| Crystal | Space group | Case | Functional | Remark | Result | experimental value |
|---|---|---|---|---|---|---|
| AlPt$_2$TiSr | No. 119 | neutral strontium vacancy, supercell of 25 atoms | r2SCAN+D3(BJ) | - | N(E) within ~0.4 eV of E$_F$ 0.853 states/eV per atom | - |
| ordered HfS$_{0.5}$Se$_{1.5}$ | No. 31 | nanosheet, 3L | GLLB-SC | - | theoretical band-gap energy 1.23 eV | bulk HfS0.5Se1.5 (alloy, P-3m1): band gap 1.35 eV (300 K, optical absorption edge) |
| Al$_2$C | No. 194 | - | SCAN+rVV10 | - | N(E) within ~0.4 eV of E$_F$ 0.047 states/eV per atom | - |
| CaRuBN | P4/nmm | (100) surface, 3.6 Å film | v2-sregTM | - | WF 3.20 eV | - |
| Th2N2Se | P-3m1 | Sb substituting for Se, 1 in 6 | r2SCAN+D4 | doubtful: it includes the strain energy of another functional's geometry | substitution energy 3.72 eV | - |
| SnCuSb | No. 156 | neutral interstitial tin, 27-atom supercell, elemental reference states | LDA | doubtful: it includes the strain energy of another functional's geometry | energy of formation -0.91 eV | - |
| SnSc$_2$N | No. 194 | neutral interstitial tin, 32-atom supercell, elemental reference states | HSE06 | doubtful: it includes the strain energy of another functional's geometry | energy of formation 7.34 eV | - |
| Zn$_2$Cu$_2$Ca | No. 139 | - | PBEsol | - | N(E) within ~0.2 eV of E$_F$ 0.465 states/eV per atom; Voigt–Reuss–Hill shear modulus 14.03 GPa; polycrystalline Young's modulus (Hill) 39.58 GPa; stiffness matrix element C11 104.2 GPa; stiffness matrix element C12 39.00 GPa; stiffness matrix element C13 73.29 GPa | - |
| N$_2$S$_3$Cl$_2$ | No. 4 | nanosheet, 1 ML | r2SCAN+D4 | - | average electron effective mass 0.85 m₀ | - |
| half-Heusler MgCuSb | F-43m | neutral Mg vacancy, 24-atom cell | PBEsol | - | N(E) within ~0.4 eV of E$_F$ 0.220 states/eV per atom | - |
| Rb$_4$O$_8$ICl$_3$ | No. 44 | - | HSE06 | - | formation enthalpy -0.72 eV per atom | - |
| Au$_2$Ir$_6$TaY$_7$ | No. 107 | two dopants in close proximity | HISS | - | N(E) within ~0.4 eV of E$_F$ 0.430 states/eV per atom | - |
| YFeF6 | C2/m | sheet, 2 layers | PBEsol+DMFT | - | max. long-lived d moment (PM state) 4.802 μ_B; maximum instantaneous local moment of a d shell 4.820 μ_B | - |
| NiZrGe half-Heusler | - | (110) face, 4.1 Å thick film | HSEsol+SOC | - | theoretical lowest direct bandgap 0.659 eV | - |
| ordered Ge$_{0.5}$Si$_{0.5}$O$_2$ | No. 65 | (010) face, 12.3 Å thick film | GW (G0W0@r2SCAN) | - | theoretical band-gap energy 5.80 eV | - |
| vacancy-ordered double perovskite TiRb$_2$Br$_6$ | - | - | r²SCAN | - | mean atomic volume 32.6 A^3/atom | - |
| Al$_2$PBi | No. 122 | - | PET-MAD-S 1.6 (machine-learned potential) | - | formation enthalpy -0.30 eV per atom | - |
| HfTa3C3 | R3m | W substituting for Ta (site 3 of 3), 1 in 12 | BLYP | - | N(E) within ~0.4 eV of E$_F$ 0.395 states/eV per atom | - |
| SnInBr$_3$ | No. 148 | (10$\bar{1}$0) face, 8.9 Å thick film | optPBE-vdW | - | conduction band minimum below the vacuum level 3.28 eV | - |
| Mo$_6$Nb | No. 148 | - | HSE12s | - | N(E) within ~0.2 eV of E$_F$ 0.410 states/eV per atom | - |
| Mo2SSe2Te | Cm | - | PET-OMat-S+D3(BJ) (machine-learned potential) | - | mean atomic volume 20.5 A^3/atom | - |
| ordered MgIn$_{0.8}$Al$_{0.2}$ | No. 123 | (110) face, 4.5 Å thick film | MS-PBEl | - | WF 3.73 eV | - |
| Cr$_{15}$Sb | No. 141 | far configuration | PBEsol | - | N(E) within ~0.4 eV of E$_F$ 0.930 states/eV per atom | - |
| AlAuSc | No. 190 | - | r2SCAN+D3(BJ)-ATM | - | N(E) within ~0.4 eV of E$_F$ 0.418 states/eV per atom | - |
| Co$_2$RbSe$_2$ | No. 139 | - | PBEsol+SOC | - | magnetic moment 0.34 Bohr magnetons per atom | - |
| CsRb2LaF6 | C2/m | (010) surface, 7.0 Å film | r²SCAN | - | E$_{vac}$ − E$_{VBM}$ 6.84 eV | - |
| In$_2$Zn$_2$Mg$_2$Sr | No. 166 | (11$\bar{2}$0) face, 6.9 Å thick film | HSE06 | doubtful: it includes the strain energy of another functional's geometry | surface energy γ 0.71 J/m^2 | - |
| perovskite TiMnO$_3$ | - | - | PBEsol+U | not the ground state | magnetic moment 1.00 Bohr magnetons per atom | - |
| NbGe2 | P6422 | - | HSE06 | - | N(E) within ~0.2 eV of E$_F$ 0.334 states/eV per atom | - |
| Sc$_2$Ba$_2$O$_5$ | No. 46 | neutral scandium vacancy (4-fold site), supercell of 36 atoms | r²SCAN | - | theoretical largest energy gap near the Fermi level 2.981 eV; theoretical energy gap between occupied and unoccupied states 0.000 eV | - |
| InWO$_4$ | No. 65 | (010) face, 14.1 Å thick film | SevenNet-0 (machine-learned potential) | - | surface energy γ 0.42 J/m^2 | - |
| CuLaMg$_4$ | No. 189 | neutral magnesium antisite on the lanthanum site, supercell of 54 atoms | r2SCAN+SOC | - | N(E) within ~0.4 eV of E$_F$ 0.576 states/eV per atom | - |